DFT results

| Compound | Symmetry | Case | Functional | Remark | Result | lab value |
|---|---|---|---|---|---|---|
| trigonal GaInNi4Zr2 | P-3m1 | - | DFT-HSE06 | doubtful: it includes the strain energy of another functional's geometry | ΔEf -0.51 eV/atom | - |
| cubic Al2Pd | Fm-3m | - | SOGGA | doubtful | density of states N(E) averaged over approximately EF ± 0.4 eV 0.343 states/eV per atom | - |
| monoclinic AlB2P2As | C2 | (100) surface, 15.4 Å thick film | DFT (LDA) | - | theoretical electronic band gap 0.43 eV | - |
| 2H-WSe2 | P63/mmc | Pt substituting for W, 1 in 8 | DFT-HSE06 | - | theoretical largest gap near EF 0.703 eV; theoretical gap between the highest occupied and lowest unoccupied levels 0.703 eV | undoped WSe2 (2H, P63/mmc): band gap 1.3 eV (time-resolved ARPES) |
| Y2Sb | - | thin (001)-oriented layer, ~8 Å thick | DFT-HSE06 | - | density of states N(E) averaged over approximately EF ± 0.2 eV 0.725 states/eV per atom | - |
| tetragonal NiCrN2 | I-42d | (110) surface, 9.1 Å thick film | DFT-PBEsol | - | magnetization M 0.03 μB/atom | - |
| trigonal RhKRb2Cl6 | P-3m1 | (10-10) surface, 12.1 Å thick film | sX-LDA | - | theoretical electronic band gap 3.76 eV | - |
| cubic PdSr2Ba6 | Fm-3m | - | DFT-PBEsol | without LO-TO splitting | ω_max(Γ) 104 1/cm | - |
| hexagonal Ni7Co | P-6m2 | neutral interstitial carbon, periodic cell with 24 atoms | DFT-r2SCAN | - | density of states N(E) averaged over approximately EF ± 0.4 eV 1.228 states/eV per atom; spin polarisation near the Fermi level -72.80 %; maximum atom-resolved spin moment 2.053 μB | - |
| tetragonal IrCrHf2 | P4/mmm | - | DFT-PBEsol | - | bulk modulus B 184 GPa | - |
| Sn3CdTe4 | Cmmm | - | TASK | - | density of states N(E) averaged over approximately EF ± 0.4 eV 0.101 states/eV per atom | - |
| BaIn2Ga | Amm2 | (010) surface, 12.6 Å film | r²SCAN+SOC | - | density of states N(E) averaged over approximately EF ± 0.2 eV 0.419 states/eV per atom | - |
| orthorhombic InCo3Y3 | Cmcm | - | DFT-PBEsol | - | density of states N(E) averaged over approximately EF ± 0.4 eV 0.938 states/eV per atom; spin polarisation near the Fermi level -7.64 %; maximum atom-resolved spin moment 0.478 μB | - |
| monoclinic Sn3HfO8 | P2 | neutral interstitial copper, 24-atom simulation cell, with respect to the elemental phases | r²SCAN+D3(BJ) | - | ΔEf 4.37 eV | - |
| hexagonal sodium peroxide (NaO) | P63/mmc | neutral interstitial copper, periodic cell with 32 atoms | AM05 | - | net spin magnetic moment per cell 1 μB; maximum atom-resolved spin moment 0.254 μB | - |
| rhombohedral Al4Cu3 | R-3m | tin-for-aluminum substitution (next to 6 Al and 6 Cu), 25% Sn doping | DFT-r2SCAN | - | a 2.942 Å; c 43.16 Å; avg. dopant–NN distance (12 neighbors) 2.879 Å; change in average atomic volume 12.21 % | - |
| Fe2Co | P-6m2 | (11-20) surface, 6.1 Å film | EAM (force field) | - | γ_surf 1.88 J m-2 | - |
| tetragonal CuAg4 | P4/mmm | - | DFT-HSE06 | - | density of states N(E) averaged over approximately EF ± 0.4 eV 0.241 states/eV per atom | - |
| NaO4I | C2/c | (001) surface, 5.9 Å film | DFT-HSE06 | - | ionisation energy 9.57 eV | - |
| tetragonal Ni4Fe3Mn3 | P4/mmm | - | DFT-PBEsol | doubtful | magnetization M 0.95 μB/atom | - |
| tetragonal Ir2LaMg4 | P42/mnm | - | v2-sregTM | - | density of states N(E) averaged over approximately EF ± 0.4 eV 0.412 states/eV per atom | - |
| hexagonal Ga2Fe2S5 | P63/mmc | 2D form, 2-layer stack | DFT-HSE06 | not the ground state | magnetization M 0.89 μB/atom | - |
| rhombohedral Sn2CuZnO6 | R3 | - | MS2 | - | density of states N(E) averaged over approximately EF ± 0.4 eV 0.258 states/eV per atom; spin polarisation near the Fermi level -99.54 %; maximum atom-resolved spin moment 0.707 μB | - |
| triclinic Y3Sb | P1 | neutral interstitial hydrogen, periodic cell with 32 atoms | DFT-PBEsol | - | density of states N(E) averaged over approximately EF ± 0.4 eV 1.292 states/eV per atom | - |
| monoclinic Ga4Se3STe2 | Cm | - | PET-MAD-S 1.6 (machine-learned potential) | - | ΔEf -0.65 eV/atom | - |
| trigonal AlCu2Ni3 | P-3m1 | - | DFT (LDA) | doubtful: it includes the strain energy of another functional's geometry | ΔEf -0.27 eV/atom | - |
| V10Si6C | P-31m | Ta substituting for V (site 3 of 3), 1 in 20 | DFT-r2SCAN | - | a 7.125 Å; c 4.808 Å; average distance from the impurity site to its closest neighbour 2.157 Å; change in average atomic volume 1.083 % | - |
| trigonal Co3Fe2Ge | P-3m1 | - | HISS | - | density of states N(E) averaged over approximately EF ± 0.2 eV 0.105 states/eV per atom; spin polarisation near the Fermi level 98.75 %; maximum atom-resolved spin moment 3.364 μB | - |
| monoclinic BiSc2SbTe6 | Pm | - | rVV10 | - | ΔEf -0.67 eV/atom | - |
| MoPAs | C2/m | neutral As vacancy, 36-atom cell, from the pure elements | DFT-HSE06 | doubtful: it includes the strain energy of another functional's geometry | ΔEf 2.51 eV | - |
| monoclinic Co2Fe8Si | C2/m | (100) surface, 20.6 Å thick film | DFT-PBEsol | - | magnetization M 1.94 μB/atom | - |
| GaZnMg4 | - | thin (110)-oriented layer, roughly 12 Å in thickness, outermost Ga sites occupied by In | DFT-HSE06 | - | work function Φ 3.87 eV | - |